First-principles data

Pd2Nb3 [I4/mmm, tetragonal], (101) surface, t_film = 5.5 Å; HISS; computed band gap: 0.00 eV
ZnCd2Se3 [P3m1, trigonal], (11-20) surface, t_film = 6.3 Å; HISS; computed band gap: 2.83 eV; vs measured: bulk ZnCd2Se3 (alloy, P63mc): band gap 1.99 eV (295 K, photoluminescence)
Ge5Se6 [C2/m, monoclinic]; LDA; computed band gap: 0.00 eV
Cu2Hf [P6/mmm, hexagonal], (11-20) surface, t_film = 10.6 Å; HSE06; computed band gap: 0.00 eV
alpha-cadmium diphosphide; HSE06; computed band gap: 2.13 eV; vs measured: CdP2 (phase not stated): band gap 2.02 eV
ZnAg4Ca5 [P4/mmm, tetragonal], (101) surface, t_film = 7.2 Å; HSE06; computed band gap: 0.00 eV
MoV, (001)-oriented film, ~12 Å slab cut parallel to the {100} planes of the cubic parent structure; PBEsol; computed band gap: 0.00 eV
Al2Nb [P2/m, monoclinic]; r²SCAN; computed band gap: 0.00 eV
BiSO3F [P21/m, monoclinic]; HSE06; computed band gap: 4.38 eV
Ag2Mg5Ca [Immm, orthorhombic], (100) surface, t_film = 9.0 Å; HSE06; computed band gap: 0.00 eV
Rb2TeO2F4 [I4/m, tetragonal]; HISS+SOC; computed band gap: 6.43 eV
Pb2SeTe [Pmmn, orthorhombic], (100) surface, t_film = 4.4 Å; HSE06; computed band gap: 1.55 eV; vs measured: bulk PbSe0.5Te0.5 (alloy, Fm-3m): band gap 0.3 eV (300 K, optical gap)
LaPd4Sn6 [I-42m], (001) surface, 15.0 Å film; HSE06; computed band gap: 0.00 eV
Sn2NbS6 [P-31m, trigonal], two-dimensional structure, 3L; rVV10; computed band gap: 0.00 eV
Zn2ZrY [Fm-3m, cubic], (110) surface, t_film = 7.2 Å; HSE06; computed band gap: 0.00 eV
Ti4Mn16Al3Ga [P-43m]; r²SCAN; computed band gap: 0.00 eV
AgSbSe [Pnma], (010) surface, 6.4 Å film; HSE06; computed band gap: 1.38 eV
Al5Cu4Rh [P4/m, tetragonal], (110) surface, t_film = 4.6 Å; HSE06; computed band gap: 0.00 eV
cesium tetrahydroborate (CsBH4) [F-43m, cubic], (001) surface, t_film = 14.4 Å; HISS; computed band gap: 7.25 eV
ilmenite-type nickel titanium oxide, (11-20) surface, t_film = 5.0 Å; PBEsol (remark: not the ground state; doubtful: the gap is so narrow that the bands may be crossed or inverted); computed band gap: 0.09 eV
CuBaSbSe3 [P21/m, monoclinic]; r²SCAN; computed band gap: 0.67 eV
NbTi8 [I4/mmm, tetragonal], (001) surface, t_film = 8.0 Å; r²SCAN; computed band gap: 0.00 eV
Mg2Rh6C [Fm-3m], (111) surface, 13.6 Å film; HSE06; computed band gap: 0.00 eV
Mn3N [P-6m2, hexagonal]; HSE06; computed band gap: 0.00 eV
Lu4Sr3O9 [R32, rhombohedral]; HSE06; computed band gap: 4.75 eV
Au5Pd4Sc [P-1, triclinic]; HSE06; computed band gap: 0.00 eV
Pd4ScAs2 [P42/mnm, tetragonal]; r2SCAN-L; computed band gap: 0.00 eV
Ga2CuPdCa [I-4m2, tetragonal], (100) surface, t_film = 4.2 Å; LDA; computed band gap: 0.00 eV
GaCdNO [Pca21, orthorhombic], (010) surface, t_film = 13.8 Å; HISS; computed band gap: 2.46 eV
AlInTi2 [P4/mmm, tetragonal]; LDA; computed band gap: 0.00 eV
CaSrB4C4 [I422, tetragonal]; r2SCANh; computed band gap: 1.07 eV
Ni6Pt4YLa [Immm, orthorhombic]; PBEsol+DMFT; computed band gap: 0.00 eV